Simulation summary

compound	space group	system	method	remark	result	measured
WMoCo6	No. 123	-	DFT-PBEsol	-	volume 11.2 Å^3/atom	-
KCuMoN2	P-4m2	-1.5% uniaxial strain along [100]	vdW-DF2	-	volume 17.6 Å^3/atom	-
Mn3Co3Pt2	No. 99	+2% (001) biaxial strain, out-of-plane dimension fixed	DFT (LDA)	not the ground state	magnetic moment per atom 2.06 Bohr magnetons per atom	-
CdMgTe2	No. 156	-	DFT-PBE	-	formation energy from the elements -0.66 eV per atom	-
PbMgSeTe	No. 160	-	rVV10	-	calculated Eg 1.17 eV	-
PbSi3C3Sn	No. 156	at the lattice parameters of GeSi3C3Sn	DFT-PBEsol	-	average DOS within approximately ±0.2 eV of the Fermi level 0.384 states/eV per atom	-
Cu2AlGaO4	P-3m1	-	DFT-PBEsol	-	volumetric mass density 5.726 g/cc; mean nearest-neighbour distance 1.875 Å; a 2.912 Å; c 11.37 Å; average Al-site bond length (6 nearest neighbors) 1.930 Å	-
ZrNbSiGe	No. 25	-	DFT (LDA)	-	volumetric mass density 7.082 g/cc; mean nearest-neighbour distance 2.631 Å; a 3.719 Å; length of lattice vector b 7.472 Å; c 4.807 Å; average Nb-site bond length (6 nearest neighbors) 2.679 Å	-
ZrMoN2	No. 164	-	DFT-PBE	-	formation energy from the elements -0.81 eV per atom	-
L12 FeNi3	Pm-3m	+2% biaxial strain in the (001) plane	DFT (LDA)	-	volume 10.4 Å^3/atom	unstrained FeNi3 (Pm-3m): volume = 11.14 Å³/atom (diffraction)
CuMg4As3	No. 187	-	PET-OMAD-S (machine-learned potential)	without LO-TO splitting	top zone-centre optical mode 376 1/cm	-
L12 Pd3Fe	-	-	DFT (r2SCAN)	-	magnetic moment per atom 1.10 Bohr magnetons per atom	saturation moment per atom = 1 μB (Cu3Au type, approximate value)